First-principles data

LDA run on Ge2 N4 Si1 [Pm], uniaxial [010] strain of -2% finished: lattice constant a = 7.887 Å, unit-cell edge length b = 2.947 Å, lattice parameter c = 7.898 Å, D_calc = 4.784 g/cc, mean nearest-neighbour (NN) spacing = 1.768 Å, shortest N–neighbor distance in the first coordination shell = 1.733 Å
PBEsol run on Ge1 S1 Se1, sheet, lattice fixed to that of SnSSe (remark: doubtful) finished: ionisation energy = 6.69 eV
PET-MAD-S 1.6 (machine-learned potential) run on Ca2 F6 Sr1 [I4/mmm], (001) in-plane biaxial strain of -2% finished: strain energy Es = 5.842 meV per atom, direction-averaged in-plane stress σip (positive for tension) = -3.270 GPa
LDA run on As1 Au1 Li2 [Fm-3m] (remark: doubtful: the cell is unstable against strain in DFT) finished: C11 = 48.64 GPa, C12 = 84.95 GPa, C44 = 50.57 GPa
PBEsol run on O6 Sn1 Sr2 Zr1 [I4/m], under biaxial strain of +1.5% in the (100) plane, other dimensions fixed finished: mean nearest-neighbour (NN) spacing = 2.192 Å, shortest Zr–neighbor distance in the first coordination shell = 2.088 Å, d_max from Zr to its first coordination shell = 2.099 Å
HSE06@PBE run on O5 Si1 W1 [I4mm] finished: calculated energy band gap = 3.51 eV
PET-MAD-S 1.6 (machine-learned potential) run on copper silver sulfide [Cmcm], (100) in-plane biaxial strain of +0.75% finished: strain energy Es = 0.305 meV per atom, direction-averaged in-plane stress σip (positive for tension) = 0.316 GPa
PET-OMat-S (machine-learned potential) run on strontium titanium trioxide [R3m] finished: mean atomic volume = 12.4 Å^3/atom; vs measured: SrTiO3 (Pm-3m): volume 11.91 Å³/atom (diffraction)
PET-OMat-S (machine-learned potential) run on C1 Fe3 Ga1 [Pm-3m] (remark: without LO-TO splitting) finished: top zone-centre optical mode = 666 cm^-1
PBEsol run on Co1 Ni1 O2 [R-3m] (remark: doubtful) finished: mean density of states in a window of roughly ±0.2 eV centred on EF = 0.482 states/eV per atom
PBE run on Ge1 Si1 V1 [F222], under biaxial strain of +2.4% in the (010) plane, other dimensions fixed finished: mean nearest-neighbour (NN) spacing = 2.581 Å, shortest Ge–neighbor distance in the first coordination shell = 2.574 Å, d_max from Ge to its first coordination shell = 2.794 Å
PET-OMat-S (machine-learned potential) run on CdHgSSe [R3m] finished: lowest ω_opt(Γ) (< 0 if imaginary) = 27.36 cm^-1
r2SCAN run on N2 Se2 V1 W1 [P4/mmm] finished: mean density of states in a window of roughly ±0.2 eV centred on EF = 0.423 states/eV per atom, spin polarization P close to the Fermi level = 10.39 %, largest on-site spin moment = 1.398 μB
MACE-MPA-0+D3(BJ) (machine-learned potential) run on ordered InTe0.5Se0.5 [R3m] finished: mean atomic volume = 32.6 Å^3/atom
vdW-DF-cx run on Cd3ZnSe4 [Cmmm] (remark: doubtful: it includes the strain energy of another functional's geometry) finished: enthalpy of formation = -0.49 eV/atom
PET-OMat-S (machine-learned potential) run on Cr1 Mo3 N2 [C2/m] (remark: without LO-TO splitting) finished: top zone-centre optical mode = 614 cm^-1
r2SCAN run on hcp elemental tin, initial structure: hcp finished: mean atomic volume = 27.0 Å^3/atom; vs measured: Sn (I41/amd): volume 27.06 Å³/atom (298 K, diffraction)
r2SCAN run on Cs2CuBiF6 [Fm-3m] finished: electron band mass = 0.87 m_e
PBE run on In9 K1 Ni2 [P6/mmm], under biaxial strain of +2% in the (11-20) plane, other dimensions fixed finished: mean density of states in a window of roughly ±0.4 eV centred on EF = 0.351 states/eV per atom
PET-OMat-S (machine-learned potential) run on ordered GaP0.5As0.5 [R3m], lattice fixed to that of In2PAs finished: lowest ω_opt(Γ) (< 0 if imaginary) = 53.55 cm^-1
SevenNet-0 (machine-learned potential) run on Al2 Fe1 La3 O9 [P4/mmm] finished: C44 = 100.5 GPa, Poisson's ratio (Voigt–Reuss–Hill average) = 0.271, polycrystalline P-wave velocity = 6.958 km/s, polycrystalline transverse sound velocity = 3.900 km/s, ΘD (elastic) = 572.8 K
PBE run on Bi1 Ce1 Cu1 [F-43m] finished: calculated energy band gap = 0.00 eV
MACE-MPA-0 (machine-learned potential) run on ordered In0.5Ga1.5O3 [R-3], ordered, space group R-3, 12% unlike pairs finished: relative energy vs. R3 ordering = 2.782 meV per atom
PBEsol run on La1 Ni3 [R-3m], uniaxial [1-100] strain of +1% finished: strain energy Es = 0.511 meV per atom, stress along the uniaxial loading direction (positive for tension) = 1.123 GPa